Pb2WO5 (C2/c): theory against experiment

Band gap
- measured: 3.4 eV (powder, UV/Vis reflectance edge)
- calculated, BLYP: 1.62 eV
- calculated, HSE06: 2.97 eV
- calculated, r2SCAN: 2.30 eV
- calculated, PBEsol: 1.55 eV
- calculated, HSE12: 3.31 eV
- calculated, SOGGA: 1.54 eV